{"compound": "rock-salt NaCl", "space_group": "Fm-3m", "system": "-1.5% uniaxial strain along [111]", "method": "PBEsol", "lowest optical phonon at the zone centre (negative if imaginary) [cm⁻¹]": 170.9, "mean electronic relative permittivity": 2.575, "long-wavelength refractive index (mean over directions)": 1.605, "birefringence (extraordinary less ordinary index)": -0.003, "observed": "unstrained NaCl (halite, cubic, Fm-3m): refractive index 1.544 (at 589 nm); unstrained NaCl (rocksalt, Fm-3m): electronic permittivity 2.33 (long-wavelength electronic)"}
{"compound": "B3N2P", "space_group": "Imm2, orthorhombic", "method": "revPBE", "remark": "doubtful: it includes the strain energy of another functional's geometry", "formation energy [eV/atom]": -0.4}
{"compound": "NaLiO", "space_group": "P6_3/mmc, hexagonal", "method": "MACE-MPA-0 (machine-learned potential)", "volume [Å³/atom]": 11}
{"compound": "Pb2SeTe", "system": "two-dimensional (2D) nanosheet", "method": "MS2", "theoretical band gap [eV]": 0.9}
{"compound": "21R-SiC", "system": "biaxial ε∥ = +1%, (11-20) plane", "method": "PET-OMAD-S+D3(BJ) (machine-learned potential)", "volume [Å³/atom]": 10, "observed": "unstrained SiC (P3m1): volume 10.34 Å³/atom (diffraction)"}
{"compound": "Pt2GeSi", "space_group": "P2_1/m, monoclinic", "method": "PBEsol", "density [g/cm³]": 13.11, "mean distance to the nearest neighbour [Å]": 2.441, "lattice constant a [Å]": 5.655, "lattice constant b [Å]": 3.653, "lattice constant c [Å]": 6.021, "β of the conventional cell [°]": 90.33}
{"compound": "Al2NP", "space_group": "R3m", "method": "PBE", "volume [Å³/atom]": 15}
{"compound": "BaAlPO3F2", "space_group": "P-62c", "method": "PBE+D4", "hole mass (harmonic mean over directions) [m_e]": 3.397}